First-principles data

Sb2SSeTe (R3m), -1.5% (0001) biaxial strain | GW (G0W0@PBE) (remark: doubtful: the step to a band edge, which was taken from another method's bands, may not hold here) | theoretical direct band gap: 0.347 eV
SnGe9Si2 (P3m1), +1.2% (0001) biaxial strain | GFN1-xTB (tight binding) | atomic volume: 24.9 A^3/atom
Ag-In-Sn compound Ag5In4Sn (Cm), +2% (010) biaxial strain | DFT-PBEsol | atomic volume: 21.2 A^3/atom
Co2Au2In3Al3 (Pm) | DFT (LDA) | atomic volume: 16.9 A^3/atom
Ge2As2Te5 (P-3m1), +3% (0001) biaxial strain | rev-vdW-DF2 | atomic volume: 28.4 A^3/atom
hafnium zirconium titanium nitride HfZrTi2N4 (Fmmm) | DFT-PBE | DOS near EF (about ±0.4 eV): 0.427 states/eV per atom | ΔE relative to the I-4m2 configuration: 7.510 meV atom⁻¹
lithium copper fluoride Li3CuF6 (P21/c) | LDA+U | total magnetic moment per atom: 0.20 μB per atom
MoSSe (P63mc) | PBE+D3(BJ) | crystal density: 6.222 g cm⁻³ | nearest-neighbor distance averaged over all atoms: 2.444 Å | unit-cell parameter a: 3.212 Å | lattice constant c: 12.37 Å | average Mo-site bond length (6 nearest neighbors): 2.464 Å
niobium zirconium oxide NbZr2O6 (P-3m1), +1.2% (0001) biaxial strain | LAK (remark: doubtful: the average over energy may be far from the value at the Fermi level itself, and can even change the other way) | DOS near EF (about ±0.2 eV): 0.702 states/eV per atom
Si2CGe (R3m) | SevenNet-0 (machine-learned potential) | enthalpy of formation: 0.24 eV per atom
AlB3N3Sb (Imm2) | rev-vdW-DF2 | crystal density: 3.609 g cm⁻³ | nearest-neighbor distance averaged over all atoms: 1.595 Å | unit-cell parameter a: 5.938 Å | cell parameter along the b axis: 6.601 Å | lattice constant c: 5.241 Å | average Sb-site bond length (3 nearest neighbors): 2.109 Å
scandium indium nitride ScInN2 (P3m1) | PET-MAD-S 1.6 (machine-learned potential) | bulk modulus B: 133 GPa
NbWCSi (Pmm2) | DFT-PBEsol | atomic volume: 13.4 A^3/atom
Ca-Mg-Bi compound CaMg2Bi2 (P-3m1), +0.5% (0001) biaxial strain | DFT-PBEsol | theoretical direct band gap: 0.440 eV
strontium titanium manganese oxide Sr2TiMnO6 (P4/mmm) | MACE-MPA-0 (machine-learned potential) | lowest ω_opt(Γ) (< 0 if imaginary): 10.41 1/cm
barium manganese antimonide BaMnSb2 (I4/mmm), P = 1.5 GPa | DFT-PBE | atomic volume: 29.4 A^3/atom; vs measured: BaMnSb2 (I4/mmm) at ambient pressure: volume = 31.22 Å³/atom (diffraction)
Pd-In-Sn compound Pd8In3Sn (P-6m2), P = 8 GPa | SCAN | DOS near EF (about ±0.4 eV): 0.344 states/eV per atom
Ti5Nb2N7 (C2/m), C2/m order with 33% unlike pairs | DFT-PBEsol | DOS near EF (about ±0.4 eV): 0.422 states/eV per atom
LiEuB3S6 (Cc) | PBE+U | total magnetic moment per atom: 0.64 μB per atom
Co2NI (P-4m2) | DFT-r2SCAN (remark: doubtful: it includes the strain energy of another functional's geometry) | enthalpy of formation: 0.57 eV per atom
cadmium zinc sulfide CdZnS2 (P-4m2), P = 4.5 GPa | DFT-PBEsol | static dielectric constant ε0: 8.9
hafnium tantalum silicide HfTaSi4 (F222) | DFT (LDA) | enthalpy of formation: -0.58 eV per atom
B2NP (R-3m) | DFT-PBEsol | DOS near EF (about ±0.2 eV): 0.247 states/eV per atom
Ru3Pt (Pm-3m) | rev-vdW-DF2 | bulk modulus B: 316 GPa